{"compound": "Al6Te2Se3S", "space_group": "P3m1", "system": "+1% biaxial strain in the (0001) plane", "method": "TM", "computed band gap [eV]": 1.16}
{"compound": "BaScAgSe3", "space_group": "P21/m", "system": "(001)-plane biaxial strain: -0.8%", "method": "SCAN0", "computed band gap [eV]": 2.38}
{"compound": "CaMgPb2P4", "space_group": "Aem2", "method": "HSE06", "computed band gap [eV]": 0.55}
{"compound": "Sc2Cu", "space_group": "I4/mmm", "method": "LDA", "computed band gap [eV]": 0.00}
{"compound": "Hf3PdCoAuAl3", "space_group": "P-6", "method": "r2SCAN", "computed band gap [eV]": 0.00}
{"compound": "TiBr2Cl", "space_group": "Ama2", "method": "r2SCAN+rVV10", "computed band gap [eV]": 0.00}
{"compound": "Co5PdNi2", "space_group": "R3m", "system": "at 10 GPa", "method": "PBEsol", "computed band gap [eV]": 0.00}
{"compound": "ordered Cd0.875Mg0.125S0.75Se0.25", "space_group": "P3m1", "method": "HSEsol", "computed band gap [eV]": 1.73}
{"compound": "AsSb", "space_group": "P63mc", "method": "rev-vdW-DF2", "computed band gap [eV]": 0.00, "experimental value": "AsSb (R3m): band gap = 0 eV (metallic, no gap)"}
{"compound": "HgGaSbS", "space_group": "R3m", "method": "PBEsol", "computed band gap [eV]": 0.00}
{"compound": "U3Si", "space_group": "I4/mcm", "system": "(100)-plane biaxial strain: +2.4%", "method": "HSE06", "computed band gap [eV]": 0.00, "experimental value": "unstrained U3Si (I4/mcm): band gap = 0 eV (metallic, no gap)"}
{"compound": "FeCoNi6", "space_group": "Cmcm", "system": "(010)-plane biaxial strain: +1%", "method": "r2SCAN", "computed band gap [eV]": 0.00}